tin bismuth telluride (SnBi2Te4) (I-4m2) was studied in PBEsol, where its calculated VBM–CBM gap equals 0.0 eV.
Cs4CdPb3Br12 (Im-3m) (+2.4% biaxial strain in the (001) plane) was studied in LDA, where its calculated VBM–CBM gap equals 1.4 eV.
Within HSE06@PBE, InAlSb2 (R3m) is found to have a calculated VBM–CBM gap of 0.8 eV.
yttrium scandium gallium nitride (YScGaN3) (Cm) was studied in PBEsol, where its calculated VBM–CBM gap equals 0.7 eV.
Within PBE+D3(BJ), Ga8Se5S3 (Cm) (-1.2% biaxial strain in the (100) plane) is found to have a calculated VBM–CBM gap of 1.3 eV.
Within GW (G0W0@PBE), cadmium zinc telluride (CdZn2Te3) (P3m1) is found to have a calculated VBM–CBM gap of 1.7 eV.
LaYO3 (lanthanum yttrium oxide) (P3m1) (+3% biaxial strain in the (10-10) plane) was studied in HSE06@PBE, where its calculated VBM–CBM gap equals 5.9 eV.
MgO (F-43m) was studied in GW (G0W0@PBE), where its calculated VBM–CBM gap equals 5.8 eV. In the lab, MgO (magnesia, Fm-3m) shows a band gap of 7.8 eV.
Within r2SCAN, a sheet of InSbSe2Te is found to have a calculated VBM–CBM gap of 0.8 eV.
W2Mo2Se3Te5 (Pm) (+0.5% uniaxial strain along [010]) was studied in rev-vdW-DF2, where its calculated VBM–CBM gap equals 0.0 eV.
Within HSE06@PBE, Ta2O5 (tantalum pentoxide) (Cmmm) (+1.5% uniaxial strain along [001]) is found to have a calculated VBM–CBM gap of 3.9 eV. Experiment gives unstrained Ta2O5 (orthorhombic) a band gap of 4.1 eV.
Within HSE06@PBE, anhydrite (calcium sulfate) (Cmcm) (-0.8% biaxial strain in the (001) plane) is found to have a calculated VBM–CBM gap of 8.2 eV.
strontium iron hafnium oxide (SrFe2HfO6) (R3) was studied in r2SCAN, where its calculated VBM–CBM gap equals 1.8 eV.
Within HSE06@PBE, a sheet of Ge3Si3P4As2 (+2% biaxial strain in its plane) is found to have a calculated VBM–CBM gap of 2.2 eV.
Within PBEsol, the Na-Pb compound NaPb5 (P-42_1m) is found to have a calculated VBM–CBM gap of 0.0 eV.
Within PBE, Pd2GeSi (Pmn2_1) (+1.5% biaxial strain in the (001) plane, other dimensions held) is found to have a calculated VBM–CBM gap of 0.0 eV.
magnesium zinc oxide (MgZnO2) (C2/c) was studied in PBE0@PBE, where its calculated VBM–CBM gap equals 4.5 eV. Experimentally, MgZnO2 (alloy, P63mc) has a band gap of 4.5 eV (film).
Within PBE0@PBE, Cs2AgInCl6 double perovskite (Fm-3m) is found to have a calculated VBM–CBM gap of 3.0 eV.
Li2CdZnP2 (R3m) (-4.5% uniaxial strain along [1-100]) was studied in PBE, where its calculated VBM–CBM gap equals 0.8 eV.
zinc cadmium sulfide (ZnCd3S4) (Cm) (+3% uniaxial strain along [001], other dimensions held) was studied in HSE06@PBE, where its calculated VBM–CBM gap equals 2.2 eV.
Within GW (G0W0@PBE), indium aluminum antimonide (In2AlSb3) (P3m1) is found to have a calculated VBM–CBM gap of 0.7 eV.
Within PBEsol, magnesium copper arsenide (Mg3Cu3As4) (P-43m) is found to have a calculated VBM–CBM gap of 0.0 eV.
Within HSE06, calcium bismuth tin oxide (CaBi2SnO6) (R-3) (+0.75% biaxial strain in the (0001) plane) is found to have a calculated VBM–CBM gap of 4.1 eV.
CuGaS2 (R3m) was studied in LDA, where its calculated VBM–CBM gap equals 0.2 eV. Experimentally, CuGaS2 (chalcopyrite, I-42d) has a band gap of 2.5 eV (298 K).